GGA-PBE gives Au2AsPO8 (space group No. 5) (ε_biax = +1.5% in the (001) plane) an energy relative to the unstrained cell of 0.813 meV/atom and a mean in-plane stress, positive in tension of 0.758 GPa.
PET-MAD-S 1.6 (machine-learned potential) predicts that RbTe2Se6 (space group R-3m) has an energy of formation of -0.08 eV per atom.
PET-OMat-S (machine-learned potential) predicts that orthorhombic Cu2GeSe3 (space group Imm2) (-0.5% biaxial strain in the (001) plane) has a volume of 22.2 Å³ per atom. In experiments on unstrained Cu2GeSe3 (Cc), the volume is 21.48 Å³/atom (293 K, diffraction).
PET-OMAD-S (machine-learned potential) predicts that SrHfAu8Sb4 (space group No. 12) has a lowest optical phonon at the zone centre (negative if imaginary) of 25.56 cm⁻¹.
GGA-PBEsol predicts that Ti2AgCu (space group No. 99) has a volume of 15.1 Å³ per atom.
rev-vdW-DF2 predicts that Pt3TeSSe4 (space group No. 8) (under 1 GPa) has a density of states within about 0.2 eV of the Fermi level of 0.234 states/eV per atom.
HSE06@PBE predicts that hafnium orthosilicate (HfSiO4) (space group No. 65) (uniaxial strain ∥ [001]: -1.5%) has a computed band gap of 3.65 eV. In the lab, unstrained HfSiO4 (amorphous) shows a band gap of 6.0 eV.
SevenNet-0 (machine-learned potential) gives HfWN2 (space group P3m1) (remark: without LO-TO splitting) a top optical phonon of 755 cm⁻¹.